DFT results

Task: estimate the TPSS result for PdNiSn8 (space group C222).
Answer: density of states within about 0.2 eV of the Fermi level 0.341 states/eV per atom

Task: estimate the PBE+D4 result for a 2D slab of In2Te3.
Answer: density of states within about 0.2 eV of the Fermi level 0.401 states/eV per atom

Task: estimate the GGA-PBE result for MgZnO2 (space group #160) (ε_[11-20] = +1.2%, uniaxial).
Answer: calculated smallest direct gap 1.589 eV
Measurements on MgZnO2 (alloy, P63mc) find a band gap of 4.5 eV (film).

Q: What does GGA-PBE give for La5YO9 (space group R3) (+3.6% biaxial strain in the (0001) plane)?
A: The volume is 17 Å³/atom.

Task: estimate the SCAN result for CuSn4 (space group #68) (ε_[010] = -3%, uniaxial).
Answer: uniaxial stress, positive in tension -2.607 GPa

Task: estimate the PET-OMAD-S (machine-learned potential) result for Sn7Si5 (space group #156) (pressure: 0.5 GPa).
Answer: volume 28 Å³/atom

Q: What does LDA give for SnGeS2 (space group #8) (biaxially strained by +0.75% in the (001) plane)?
A: The calculated band gap is 0.0 eV.

Task: estimate the Vashishta (force field) result for 4H-SiC (space group #186) (biaxially strained by +1.5% in the (0001) plane).
Answer: energy relative to the unstrained cell 6.286 meV/atom and mean in-plane stress, positive in tension 6.332 GPa

Q: What does GGA-PBEsol give for NiAgCu2 (space group #164)?
A: The resistivity times mean free path, ρλ (along c) is 10.66 10⁻¹⁶ Ω m², the Poisson's ratio (Hill average) is 0.344, the longitudinal speed of sound in a polycrystal is 4.914 km/s, the transverse speed of sound in a polycrystal is 2.394 km/s and the elastic Debye temperature is 344.5 K.

Task: estimate the r²SCAN result for HfZrSe4 (space group P21/m) (-2% uniaxial strain along [100]).
Answer: energy relative to the unstrained cell 2.498 meV/atom and uniaxial stress, positive in tension -1.671 GPa

Q: What does LDA give for AgCuNiSn (space group #216)?
A: The energy of formation is 0.0 eV/atom.

Task: estimate the PBE+U result for LaTbFeO4 (space group #36).
Answer: energy of formation -3.1 eV/atom

Q: What does r²SCAN give for Si2VMo2N5 (space group #160) (ε_[0001] = -1.5%, uniaxial)?
A: The density of states within about 0.2 eV of the Fermi level is 0.440 states/eV per atom.

Task: estimate the GGA-PBEsol result for Mn3NiN (space group P-4m2) (-1.2% biaxial strain in the (001) plane).
Answer: net moment 0.0 μB/atom

Q: What does RPBE give for TaVO5 (space group #10)?
A: The calculated band gap is 0.6 eV.

Q: What does GGA-PBE give for Co3PtSi8 (space group #65) (pressure: 4 GPa)?
A: The lattice constant a is 7.635 Å, the lattice constant b is 11.01 Å, the lattice constant c is 3.796 Å, the density is 6.207 g/cm³, the mean distance to the nearest neighbour is 2.307 Å and the mean distance from the Pt site to its 8 nearest neighbours is 2.464 Å.

Q: What does GGA-PBEsol give for NbAg (space group #123) (in the unit cell of NbRu) (remark: doubtful)?
A: The mean Fermi velocity is 3.755 10⁵ m/s.

Q: What does r²SCAN give for Ru4IrCu3Al6 (space group Amm2) (+1% biaxial strain in the (001) plane)?
A: The density of states within about 0.4 eV of the Fermi level is 0.462 states/eV per atom, the energy relative to the unstrained cell is 3.002 meV/atom and the mean in-plane stress, positive in tension is 3.641 GPa.

Task: estimate the LDA result for TaWTe4 (space group #187) (biaxially strained by -2% in the (0001) plane).
Answer: volume 24 Å³/atom

Q: What does GGA-PBE give for FeCuB (space group Fdd2)?
A: The energy of formation is 0.0 eV/atom.

Task: estimate the r²SCAN+rVV10 result for h-BN (space group #194) (biaxially strained by +0.75% in the (0001) plane).
Answer: energy relative to the unstrained cell 3.273 meV/atom and mean in-plane stress, positive in tension 8.178 GPa

Task: estimate the LDA result for YIn2N3 (space group #15).
Answer: mean electron mass 0.13 m_e

Task: estimate the revPBE result for SrCaPt3O8 (space group #160).
Answer: mean electron mass 1.72 m_e

Task: estimate the PET-OMat-S (machine-learned potential) result for TiCo2PtSi4 (space group #6) (ε_[100] = -2%, uniaxial).
Answer: energy relative to the unstrained cell 1.823 meV/atom and uniaxial stress, positive in tension -2.055 GPa

Q: What does PET-OMAD-S (machine-learned potential) give for Cd2PI (space group #156)?
A: The elastic constant C44 is 6.13 GPa and the Poisson's ratio (Hill average) is 0.328.

Q: What does PET-OMat-S (machine-learned potential) give for TiMn2 (space group P63/mmc) (+1% biaxial strain in the (0001) plane)?
A: The energy relative to the unstrained cell is 2.201 meV/atom and the mean in-plane stress, positive in tension is 2.747 GPa.

Task: estimate the GGA-PBEsol result for a 2D slab of NbTe2.
Answer: work function 4.7 eV

Task: estimate the GGA-PBEsol result for RhIr3O8 (space group #65) (biaxially strained by +1% in the (001) plane).
Answer: density of states within about 0.4 eV of the Fermi level 0.478 states/eV per atom

Q: What does PET-OMat-S (machine-learned potential) give for GeSi7 (space group #146) (biaxially strained by -4.5% in the (0001) plane)?
A: The energy relative to the unstrained cell is 39.90 meV/atom and the mean in-plane stress, positive in tension is -7.657 GPa.

Q: What does r²SCAN give for LaAgO3 (space group #167) (input structure in space group R3c)?
A: The density is 7.268 g/cm³, the mean distance to the nearest neighbour is 2.165 Å, the lattice constant a is 5.879 Å, the lattice constant c is 13.50 Å and the shortest distance from Ag to another atom is 2.112 Å.

Task: estimate the revTPSS result for hexagonal FeSe (space group #194) (biaxially strained by +0.75% in the (0001) plane).
Answer: net moment 1.3 μB/atom

Q: What does r²SCAN+rVV10 give for NaBiHf2O6 (space group #146)?
A: The hole mass (harmonic mean over directions) is 2.848 m_e.